Within r2SCAN, SrGaSn5 [No. 160] is found to have a mass density of 5.52 g/cm³, an energy relative to competing phases of 26 meV/atom, an atomization energy per atom of 3.24 eV atom⁻¹ and a total density of states (TDOS) at E_F of 0.07 per eV per atom.
alpha-GeTe [R3m] was studied in vdW-DF-cx, where its computed energy band gap equals 0.44 eV. Measurements on it find an optical gap of 0.8 eV (crystalline, approximate absorption edge, probably Burstein-shifted above the true gap).
Within r2SCAN+rVV10, Ag2Cu2O3 [No. 141] is found to have an average volume per atom of 13.0 A^3/atom. Measurements on it find a volume of 13.22 Å³/atom (diffraction).
Within r2SCAN, LaGaWO6 [No. 14] is found to have a mass density of 7.05 g/cm³, an energy relative to competing phases of 90 meV/atom and an atomization energy per atom of 6.21 eV atom⁻¹.
CuMg2AlTe4 [No. 82] was studied in HSE06, where its computed energy band gap equals 2.52 eV.
Ba2CrRuO6 [No. 166] was studied in r2SCAN, where its bulk modulus B equals 116 GPa.
Within PBEsol, Fe3TiN4 [No. 121] is found to have a magnetization M of 0.00 μB/atom.
Within HSE06, Fr2Te [Fm-3m] is found to have a computed direct band gap of 2.66 eV.
Within r2SCAN+rVV10, Y2ZnAs2Se [No. 62] is found to have an average volume per atom of 23.0 A^3/atom.
the Ni4Pd(01-12) surface [No. 166] was studied in r2SCAN+rVV10, where its surface energy per unit area equals 2.15 J m⁻².
Within AFQMC on cohesion (against r2SCAN), Li5InO4 [No. 59] is found to have a ΔE_coh (AFQMC − DFT) of 0.06 eV atom⁻¹.
Within r2SCAN, Ga2NbO5 [No. 2] is found to have an average volume per atom of 11.4 A^3/atom.
BaBi2O6 [Pmma] was studied in r2SCANh, where its magnetization M equals 0.00 μB/atom.
Cu2MgO4 [No. 74] was studied in r2SCAN+U, where its maximum atomic magnetic moment μ_max equals 0.99 μB, its spontaneous magnetization equals 0.66 T, its modulus of the electron spin polarization P(E_F) equals 21 % and its magnetic energy difference ΔE = E_other − E_FM (lowest-energy other order) equals 23 meV per magnetic atom.
Within G₀W₀@r2SCAN, LiNO3 [No. 212] is found to have a minimum direct G0W0 band gap (r2SCAN starting point) of 9.31 eV and a difference between the direct and fundamental band gaps (G0W0 from r2SCAN) of 0.03 eV.
NaFe4N4 [No. 1] was studied in r2SCAN, where its average volume per atom equals 11.4 A^3/atom.
Within r2SCAN, Ca2Au2O3 [No. 25] is found to have a ΔH_f of -1.87 eV atom⁻¹.
Pd2S [No. 55] was studied in r2SCAN+rVV10, where its average volume per atom equals 16.4 A^3/atom.
Within r2SCAN, the PaMn2Ga2(101) surface [No. 139] is found to have a surface energy per unit area of 1.98 J m⁻².
Within r2SCAN, SrGe2O4 [No. 14] is found to have a mass density of 4.38 g/cm³ and an atomization energy per atom of 5.14 eV atom⁻¹.
Within r2SCAN, FeNi3Ge4 [No. 146] is found to have an average volume per atom of 12.7 A^3/atom.
Ta2MoFe6 [No. 141] was studied in r2SCAN, where its bulk modulus B equals 193 GPa.
W3Ni [No. 123] was studied in r2SCAN, where its average volume per atom equals 14.6 A^3/atom.
YRhGaSb3 [P4mm] was studied in r2SCAN+rVV10, where its ΔH_f equals -0.66 eV atom⁻¹.
Within r2SCAN+rVV10, 3C-SiC [No. 216] is found to have a mass density of 3.23 g/cm³, an energy relative to competing phases of -324 meV/atom and an atomization energy per atom of 6.59 eV atom⁻¹. As measured, it has a density of 3.16 g/cm³ (β) and a cohesive energy of 6.15 eV per atom (zincblende).
WBeB [No. 109] was studied in r2SCAN, where its mass density equals 12.20 g/cm³, its energy relative to competing phases equals 89 meV/atom, its atomization energy per atom equals 6.24 eV atom⁻¹ and its total density of states (TDOS) at E_F equals 0.31 per eV per atom.
Within r2SCAN, RbCr3O8 [No. 147] is found to have a mass density of 3.39 g/cm³, an energy relative to competing phases of 7 meV/atom and an atomization energy per atom of 4.89 eV atom⁻¹.
Within r2SCAN+rVV10, CdSn2As2 [No. 141] is found to have a magnetization M of 0.00 μB/atom.
Within r2SCANh, double perovskite Ba2InTaO6 is found to have an average volume per atom of 14.2 A^3/atom.
The (10-11) surface of YFe3Co2 [P6/mmm] was studied in r2SCAN, where its surface energy per unit area equals 2.14 J m⁻².
Within r2SCAN+rVV10, β-SnS is found to have a computed energy band gap of 0.30 eV. When SnS (Pnma) is measured, the band gap is 1.06 eV (single crystal, 300 K, indirect, XPS and IPES).
Within r2SCAN, Cr2ZrO4 [No. 88] is found to have a maximum atomic magnetic moment μ_max of 2.74 μB, a spontaneous magnetization of 0.00 T and a magnetic energy difference ΔE = E_other − E_FM (lowest-energy other order) of -313 meV per magnetic atom.